Simulation summary

PBE0@PBE gives Zr2SrBaO6 in Amm2 a computed direct band gap of 6.161 eV.

r2SCAN predicts that rock-salt CaS in Fm-3m has a computed direct band gap of 3.637 eV. As measured, it has a smallest direct gap of 5.3 eV.

PBEsol predicts that GaAs has a computed direct band gap of 0.426 eV. In the lab, it shows a band gap of 1.43 eV (bulk).

r2SCANh predicts that wurtzite CdS in P6_3mc has a computed direct band gap of 2.157 eV. As measured, CdS (P63mc) has a band gap of 2.42 eV (bulk).

HSE06 predicts that AlPS4 in I222 (+1.6% biaxial strain in the (001) plane) has a computed direct band gap of 3.700 eV.

HSE06@PBE predicts that Sr2HfSnO6 in I4/m (+1.5% biaxial strain in the (001) plane) has a computed direct band gap of 5.770 eV.

PBE predicts that HfSnTi2O8 in P2 has a computed direct band gap of 2.946 eV.

HSE06@PBE predicts that a sheet of InGaSSe (+1.5% biaxial strain in its plane) has a computed direct band gap of 2.178 eV.

GW (G₀W₀@PBEsol) gives Ga4TeSeS2 in P3m1 a computed direct band gap of 1.078 eV.

rSCAN predicts that NbNO in I4_1md has a computed direct band gap of 1.794 eV. Experimentally, NbNO (P21/c) has a band gap of 2.1 eV (film).

TPSS predicts that ZrSrN2 in P4/nmm (under 20 GPa pressure) has a computed direct band gap of 1.159 eV.

WC gives ordered MgSe0.8Te0.2 in I-4m2 a computed direct band gap of 1.855 eV.